DFT results

wurtzite ZnO (P63mc)
functional: r2SCANh
electronic permittivity: 3.91
lab value: electronic permittivity = 3.75 (wurtzite)

scheelite LiGdF₄
functional: LDA
electronic permittivity: 2.52

Bi₄O₃(BO₃)₂ (P2₁/c)
functional: r2SCAN+D3
electronic permittivity: 5.05

olivine-type BeAl₂O₄
functional: LDA
electronic permittivity: 3.15

LiH (Fm3̄m)
functional: BLYP
electronic permittivity: 3.92
lab value: electronic permittivity = 3.61

α-Al2O3 (R-3c), on the r2SCAN structure
functional: r2SCAN with independent particles and HSE06's gap
electronic permittivity: 2.92
lab value: electronic permittivity = 3.1 (single crystal, 300 K)

antifluorite Mg₂Sn (Fm3̄m)
functional: HSE06
electronic permittivity: 15.7
lab value: electronic permittivity = 15.5

rock-salt MgO
functional: HSEsol
electronic permittivity: 2.97
lab value: electronic permittivity = 2.95 (square of refractive index)

PbF₂ (Fm3̄m), on the r2SCAN structure
functional: r2SCAN with independent particles and HSE06's gap
electronic permittivity: 3.25
lab value: electronic permittivity = 2.9 (fluorite, approximate value)

rutile MnF₂ (P4₂/mnm)
functional: GGA-PBE
electronic permittivity: 2.85
lab value: electronic permittivity = 2.25 (rutile, single crystal, along c, infrared reflectivity)

trirutile MgTa₂O₆
functional: HSE06+D3
electronic permittivity: 4.36

CaNb2O6 (Pbcn), on the r2SCAN structure
functional: GGA-PBEsol
remark: on the structure from r²SCAN
electronic permittivity: 4.73

Ba(N₃)₂ (P2₁/m)
functional: revPBE+D3
electronic permittivity: 2.97

delafossite CuAlO2 (R-3m)
functional: HSE06
electronic permittivity: 4.56
lab value: electronic permittivity = 3.6 (single crystal, along c, refractive index from interference fringes)

B1 CaS
functional: LDA
electronic permittivity: 5.40

rock-salt PbSe (Fm-3m)
functional: r2SCANh
electronic permittivity: 15.8
lab value: electronic permittivity = 23 (rocksalt, 300 K)

spinel CdCr₂Se₄
functional: revPBE
electronic permittivity: 12.2
lab value: electronic permittivity = 11 (spinel, 295 K)

BaLa2ZnO5 (I4/mcm)
functional: r2SCAN+D3
electronic permittivity: 4.46

NaBrO₃ (P2₁3)
functional: revPBE
electronic permittivity: 2.50

rock-salt MgS (Fm3̄m)
functional: HSE06
electronic permittivity: 4.95
lab value: electronic permittivity = 5.11 (rock-salt)

kotoite (Mg₃(BO₃)₂)
functional: BLYP
electronic permittivity: 2.83

Ca₃Al₂Si₃O₁₂ (Ia3̄d)
functional: r²SCAN
electronic permittivity: 3.05

Ba₅Nb₄O₁₅ (P3̄m1)
functional: HSE06
electronic permittivity: 4.36

YVO₄ (I4₁/amd)
functional: r²SCAN
electronic permittivity: 3.95

corundum-type Mg₄Ta₂O₉, on the r2SCAN+rVV10 structure
functional: r²SCAN
electronic permittivity: 3.59

fluorite-type SrF₂
functional: r2SCANh
electronic permittivity: 2.12
lab value: electronic permittivity = 2.07 (fluorite, 80 K)

clinopyroxene CaFeSi₂O₆
functional: HSE06
electronic permittivity: 3.00

rock-salt KBr
functional: r2SCAN0
electronic permittivity: 2.37
lab value: electronic permittivity = 2.33 (rock-salt, square of optical refractive index)

InI (Cmcm), on the r2SCAN+rVV10 structure
functional: r²SCAN
electronic permittivity: 9.10
lab value: electronic permittivity = 7.7

zinc-blende InP (F4̄3m), on the r2SCAN+D4 structure
functional: r²SCAN
electronic permittivity: 9.63
lab value: electronic permittivity = 9.61 (zincblende, from oscillator fit, infrared reflectance)

cubic NaClO₃
functional: B3LYP
electronic permittivity: 2.22
lab value: electronic permittivity = 2.26 (square of refractive index, labelled sodium D line)

monazite LaPO₄
functional: r2SCANh
electronic permittivity: 3.21